Simulation summary

| Crystal | Space group | Case | lab value | Theory | Remark | Result |
|---|---|---|---|---|---|---|
| ZrSi2C3 | Imm2 | +1.5% uniaxial strain along [010] | - | DFT-r2SCAN | - | computed energy gap 0.5 eV |
| Li3PSSe3 | Cm | - | - | DFT-PBEsol | - | K0 30 GPa |
| nickel monoaluminide | Imma | - | - | GAM | doubtful: it relaxed to a cell whose proportions differ from the given one's by over 8% | N(E) within ~0.2 eV of EF 0.252 states/eV per atom; average band velocity magnitude at EF 6.502 10⁵ m/s |
| WSSe | C2/m | - | - | r2SCAN+rVV10 | - | N(E) within ~0.2 eV of EF 0.329 states/eV per atom |
| Lu3AlC (lutetium aluminum carbide) | Pm-3m | on the lattice of Sc3AlC | - | MS2 | - | N(E) within ~0.2 eV of EF 0.200 states/eV per atom |
| MgPt2Si2 (magnesium platinum silicide) | C2/m | - | - | DFT-PBEsol | - | θD^el 322.4 K |
| Nb-Rh-Co-Zn compound NbRhCoZn | I-4m2 | at 20 GPa | - | DFT-HSE06 | - | V/N 13 A^3/atom |
| K2Ag2ThS4 | C2/m | -0.8% uniaxial strain along [100] | - | DFT-HSE06 | - | unit-cell edge length a 15.03 Å; cell length b 4.188 Å; lattice constant c 7.752 Å; density 4.758 g/cc; nearest-neighbor distance averaged over all atoms 2.747 Å; minimum first-shell coordination distance d_min of Ag 2.541 Å |
| La2H2ClI3 | P3m1 | - | - | rVV10 | - | harmonic average of the effective mass of holes over crystal directions 3.445 mₑ; Voigt–Reuss–Hill shear modulus 15.72 GPa; Young's modulus (Voigt–Reuss–Hill average) 39.46 GPa; single-crystal elastic constant C11 74.32 GPa; single-crystal elastic constant C12 20.13 GPa |
| gallium niobate | F-43m | -0.75% uniaxial strain along [110] | unstrained GaNbO4 (C2): volume 12.59 Å³/atom (diffraction) | DFT-r2SCAN | - | V/N 25 A^3/atom |
| GaAl6P7 (gallium aluminum phosphide) | I-4m2 | - | - | DFT-HSE06 | - | computed minimum direct energy gap 2.339 eV |
| Lu3ScS8 | P1 | - | - | rev-vdW-DF2 | - | harmonic average of the effective mass of holes over crystal directions 0.819 mₑ |
| ordered AlP0.5Sb0.5 | Pmc21 | - | - | r2SCAN+D3(BJ)-ATM | without LO-TO splitting | highest optical phonon frequency at Γ 427 cm⁻¹ |
| CuAu-ordered Ga0.5Al0.5N | - | +1.12% shear strain between [100] and [001] | - | DFT-r2SCAN | - | lowest zone-center optical phonon frequency (negative if imaginary) 261.7 cm⁻¹; isotropic average of the lattice thermal conductivity tensor at 300 K 146.2 W/m-K; lattice thermal conductivity perpendicular to the c axis at 300 K 159.4 W/m-K; lattice contribution to the c-axis thermal conductivity at 300 K 120.0 W/m-K; average κL at 300 K (isotopically pure) 156.6 W/m-K |
| Cd7S4Te3 | R3m | - | - | DFT-PBEsol | - | V/N 28 A^3/atom |
| WNi6Zn | P4/mmm | +2% biaxial strain in the (001) plane, other dimensions held | - | DFT-HSE06 | - | computed energy gap 0.0 eV |
| Co-Au-Cu compound CoAuCu | P3m1 | +3% biaxial strain in the (11-20) plane | - | DFT (LDA) | - | computed energy gap 0.0 eV |
| wolframite-type magnesium molybdate | - | - | MgMoO4 (C2/m): band gap 4.97 eV (single crystal, optical absorption edge) | r2SCAN+rVV10 | - | computed minimum direct energy gap 2.955 eV |
| Sc-Ti compound ScTi | P-6m2 | 1 + 1 superlattice | - | DFT-r2SCAN | - | V/N 21 A^3/atom |
| diplatinum silicide | Fm-3m | - | Pt2Si (I4/mmm): volume 15.49 Å³/atom (diffraction) | SCAN+rVV10 | - | V/N 15 A^3/atom |
| ordered Al0.5Ga0.5SbO4 | P2 | +1% biaxial strain in the (001) plane | - | DFT-r2SCAN | - | lowest zone-center optical phonon frequency (negative if imaginary) 174.5 cm⁻¹; average high-frequency dielectric constant 3.979; n_avg (long-wavelength limit, mean over directions) 1.995 |
| silver gallium selenide | P-4m2 | - | AgGaSe2 (I-42d): formation enthalpy -239.4 kJ/mol, or -0.6203 eV/atom (298 K, EMF) | BEEF-vdW | - | ΔHf -0.4 eV atom⁻¹ |
| Zr4CN3 | Pm | - | - | r2SCAN+SOC | - | V/N 14 A^3/atom |
| SrGaAs (strontium gallium arsenide) | P3m1 | - | - | revTPSS | - | computed energy gap 0.2 eV |
| wurtzite-derived MoZn3N4 | - | -2% biaxial strain in the (001) plane | - | r2SCAN0 | - | computed energy gap 4.2 eV |
| HfWRuC (hafnium tungsten ruthenium carbide) | P-6m2 | - | - | DFT-PBEsol | - | V/N 14 A^3/atom |
| InGa3P4 | P3m1 | -3.6% biaxial strain in the (10-10) plane | - | r2SCAN0 | - | computed energy gap 2.1 eV |
| Ca3Zn5O8 (calcium zinc oxide) | P3m1 | - | - | SOGGA | - | V/N 14 A^3/atom |
| CuAu I | - | - | - | N12 | doubtful | average band velocity magnitude at EF 9.830 10⁵ m/s |
| Ni3In | Pm-3m | -1.2% uniaxial strain along [001] | - | DFT-HSE06 | - | V/N 13 A^3/atom |
| A15 V3As | - | - | - | MACE-MPA-0 (machine-learned potential) | without LO-TO splitting | highest optical phonon frequency at Γ 206 cm⁻¹ |
| TlCaO6Br | P312 | - | - | GAM | doubtful | harmonic average of the effective mass of holes over crystal directions 5.799 mₑ |